Computed values

formula	space group	system	theory	remark	result	measured
monoclinic Ga2In2S3Se	Cm	(100) biaxial strain, ε = +3%	r²SCAN+D3(BJ)	-	calculated min. direct gap 0.787 eV	-
tetragonal ZnMgSr	P4/nmm	-	PET-OMat-S (machine-learned potential)	-	softest optical mode frequency at q = 0 (negative if unstable) 68.38 cm⁻¹	-
monoclinic ScYSrTe4	P2/m	(001) biaxial strain, ε = +0.8%	DD-RSH-CAM	-	calculated E_gap 1.56 eV	-
trigonal Al2Mg2S2Se3	P-3m1	-	HSE06+D3	-	volume per atom 22.0 Å³ per atom	-
orthorhombic GaAl3Mo4Zr4	Amm2	(001) biaxial strain, ε = +1.2%	DFT-PBEsol	-	volume per atom 18.0 Å³ per atom	-
rhombohedral CdZn2TeO6	R3	-	r²SCAN+D4	-	volume per atom 11.5 Å³ per atom	-
rhombohedral AlGaB3N5	R3m	at p = 10 GPa	DFT-r2SCAN	-	volume per atom 7.6 Å³ per atom	-
tetragonal SrSeO4	I4_1/a	(001) biaxial strain, ε = -2.25%	r²SCAN+D4	-	softest optical mode frequency at q = 0 (negative if unstable) 99.42 cm⁻¹; average high-frequency dielectric constant 2.998; polarization-averaged long-wavelength refractive index 1.732; birefringence n_∥ − n_⊥ relative to the optic axis -0.010	-
rhombohedral Ge3C	R3m	-	DFT-PBEsol	-	volume per atom 17.1 Å³ per atom	-
monoclinic Sn2ReZrS8	C2/m	-	PET-MAD-S 1.6 (machine-learned potential)	-	softest optical mode frequency at q = 0 (negative if unstable) 49.35 cm⁻¹	-
hexagonal Ni2Si	P-62m	-	DFT-PBEsol	-	formation energy per atom -0.62 eV/atom	Ni2Si (anti-PbCl2 type, low-temperature form, Pnma): formation enthalpy = -132 kJ/mol (298 K)
HgZnSe2	I-42d	-	MACE-MPA-0+D3(BJ) (machine-learned potential)	-	C44 26.52 GPa; maximum zone-centre phonon frequency ω_max of the modelled cell 213.3 cm⁻¹; ν_VRH 0.364; polycrystalline longitudinal sound velocity 3.346 km/s; isotropic aggregate V_S 1.546 km/s; Θ_D (elastic) 175.3 K	-
Ta2W	C2/m	-	DFT-PBEsol	-	volume per atom 16.9 Å³ per atom	-
monoclinic B2Al2NAs3	C2	-	HISS	-	CBM effective mass 0.28 m_e	-
monoclinic CaLi2I4	C2/m	-	DFT-PBEsol	-	hole effective mass (harmonic mean over directions) 0.743 m_e; Voigt–Reuss–Hill shear modulus 5.17 GPa; Hill-averaged Young's modulus 13.60 GPa; ν_VRH 0.316; polycrystalline longitudinal sound velocity 2.254 km/s	-
cubic IrPbRbH6	F-43m	-	vdW-DF-cx	-	volume per atom 13.4 Å³ per atom	-
trigonal WMoHfO8	P3m1	-	HSE06+D3	doubtful: the cell and its end members may not have kept one structure	energy of mixing ΔE_mix (reference states: HfW2O8 and HfMo2O8, both in space group P-3m1) -1.463 meV atom⁻¹	-
tetragonal AlRu2Sc3	P4/mmm	-	DFT-r2SCAN	-	formation energy per atom -0.64 eV/atom	-
tetragonal CuRu2NbTa2	P4mm	-	DFT-PBEsol	-	C33 260.7 GPa; C44 78.31 GPa; direction-averaged Drude plasma frequency 4.712 eV; intraband plasma frequency ω_p (E ∥ ab) 5.505 eV; direction-averaged resistivity scaling figure of merit (ρ_0λ) 10.38 10⁻¹⁶ Ω m²; bulk resistivity × MFP, basal plane 7.574 10⁻¹⁶ Ω m²	-
trigonal Ti6O	P-31m	under uniaxial strain of +3.6% in the [0001] direction, other dimensions fixed	DFT-r2SCAN	-	softest optical mode frequency at q = 0 (negative if unstable) 145.1 cm⁻¹	-
2H-BaNiO3	P63/mmc	-1.5% biaxial strain in the (10-10) plane	vdW-DF-C09	-	volume per atom 12.6 Å³ per atom	unstrained BaNiO3 (P63/mmc): volume = 13.20 Å³/atom (diffraction)
Ca2CdO3	Immm	-	PBEsol+U	-	calculated min. direct gap 1.068 eV	-
MgSn8	I4/mmm	on the lattice of MgIn8	DFT-r2SCAN	doubtful	density of states N(E) averaged over approximately E_F ± 0.2 eV 0.520 states/eV per atom	-
hexagonal AuBaO2	P6_3/mmc	-	DFT-HSE06	without LO-TO splitting	highest phonon wavenumber at q = 0 (without LO–TO splitting) 705 cm⁻¹	-